{"formula": "Ta₄NbVN₆", "sg": "P3", "xc": "PBEsol", "energy of formation [eV/atom]": -1.3}
{"formula": "GaSbP₆", "sg": "R3m", "xc": "PET-OMAD-S (machine-learned potential)", "energy of formation [eV/atom]": 0.0}
{"formula": "ordered W₀.₁₂₅Mo₀.₈₇₅N", "sg": "Pmm2", "xc": "MACE-MPA-0 (machine-learned potential)", "energy of formation [eV/atom]": -0.4}
{"formula": "Ta₃NbSi₄C₈", "sg": "I4̄m2", "xc": "PBEsol", "energy of formation [eV/atom]": 0.2}
{"formula": "MoSeTe", "sg": "Pm", "case": "sheet, 1 layer", "xc": "PET-OMat-S (machine-learned potential)", "remark": "doubtful: it includes the strain energy of another functional's geometry", "energy of formation [eV/atom]": -0.4}
{"formula": "YScN2", "sg": "P4/mmm", "xc": "SevenNet-l3i5 (machine-learned potential)", "energy of formation [eV/atom]": -1.8}
{"formula": "TiMoNH", "sg": "R3m", "xc": "LDA", "remark": "doubtful: it includes the strain energy of another functional's geometry", "energy of formation [eV/atom]": -1.0}
{"formula": "Ge7Si5", "sg": "Cm", "xc": "LDA", "energy of formation [eV/atom]": 0.0}
{"formula": "In₂Al₂As₃Sb", "sg": "Pm", "xc": "PBEsol", "energy of formation [eV/atom]": -0.2}
{"formula": "Ga₄AlSb₃As₂", "sg": "Imm2", "xc": "MACE-MPA-0 (machine-learned potential)", "energy of formation [eV/atom]": -0.2}
{"formula": "ZrWN₂O₂", "sg": "C2/m", "xc": "PBEsol", "energy of formation [eV/atom]": -1.8}
{"formula": "Sn₂Si₆C₇Ge", "sg": "P3m1", "xc": "PBE", "energy of formation [eV/atom]": 0.3}
{"formula": "MnVO₄", "sg": "Cmmm", "xc": "PBEsol", "energy of formation [eV/atom]": -2.0}
{"formula": "ilmenite potassium metaantimonate", "xc": "PBEsol+D3", "energy of formation [eV/atom]": -1.7}
{"formula": "Na₂ReIBr₅", "case": "2D slab", "xc": "PBE", "remark": "doubtful: it includes the strain energy of another functional's geometry", "energy of formation [eV/atom]": -0.9}
{"formula": "SrCaTi2O6", "sg": "I-42m", "xc": "r2SCAN", "remark": "doubtful: it includes the strain energy of another functional's geometry", "energy of formation [eV/atom]": -3.4}
{"formula": "ordered CaSe₀.₅Te₀.₅", "sg": "R3m", "xc": "MACE-MPA-0 (machine-learned potential)", "energy of formation [eV/atom]": -1.6}
{"formula": "PtPd5Si3", "sg": "Amm2", "xc": "PBEsol", "energy of formation [eV/atom]": -0.8}
{"formula": "MoRuSi", "sg": "F4̄3m", "xc": "PET-OMat-S (machine-learned potential)", "energy of formation [eV/atom]": -0.2}
{"formula": "ordered In₀.₅Ga₀.₅Bi", "sg": "P3m1", "xc": "PBE+D3", "remark": "doubtful: it includes the strain energy of another functional's geometry", "energy of formation [eV/atom]": 0.0}
{"formula": "B31 rhodium monogermanide", "xc": "AM05", "remark": "doubtful: it includes the strain energy of another functional's geometry", "energy of formation [eV/atom]": -0.5, "experiment": "formation enthalpy = -0.59 eV per atom (by direct synthesis calorimetry)"}
{"formula": "Mg₆SbPAs₂", "sg": "Fmm2", "xc": "PBE", "remark": "doubtful: it includes the strain energy of another functional's geometry", "energy of formation [eV/atom]": -0.5}
{"formula": "chalcopyrite magnesium germanium diarsenide", "xc": "LDA", "remark": "doubtful: it includes the strain energy of another functional's geometry", "energy of formation [eV/atom]": -0.2}
{"formula": "BiGaTa₂Se₈", "sg": "P2", "xc": "PET-OMAD-S+D3(BJ) (machine-learned potential)", "energy of formation [eV/atom]": -0.5}
{"formula": "Mg₅Al₂", "sg": "C2/m", "xc": "PET-MAD-S 1.6 (machine-learned potential)", "energy of formation [eV/atom]": 0.0}
{"formula": "V₃CN₂", "sg": "P3̄m1", "xc": "LDA", "remark": "doubtful: it includes the strain energy of another functional's geometry", "energy of formation [eV/atom]": -1.1}
{"formula": "SrCaSbI", "sg": "P4/mmm", "xc": "PBE+D4", "energy of formation [eV/atom]": -1.4}
{"formula": "ordered Ta₀.₃₇₅Nb₀.₆₂₅", "sg": "Pmmm", "xc": "LDA", "energy of formation [eV/atom]": 0.0}
{"formula": "Pt₃SeS₅", "sg": "R3", "case": "2D slab, 1-layer", "xc": "MACE-MPA-0+D3(BJ) (machine-learned potential)", "energy of formation [eV/atom]": -0.3}
{"formula": "MgCdTiSnO₆", "sg": "R3", "xc": "MACE-MPA-0+D3(BJ) (machine-learned potential)", "energy of formation [eV/atom]": -2.4}
{"formula": "Ga₅AlN₆", "sg": "Cm", "xc": "PBEsol+D3", "remark": "doubtful: it includes the strain energy of another functional's geometry", "energy of formation [eV/atom]": -0.7}
{"formula": "Sn₃Se₄S₂", "sg": "P1̄", "case": "2D slab, 1-layer", "xc": "r²SCAN+D3(BJ)", "energy of formation [eV/atom]": -0.4}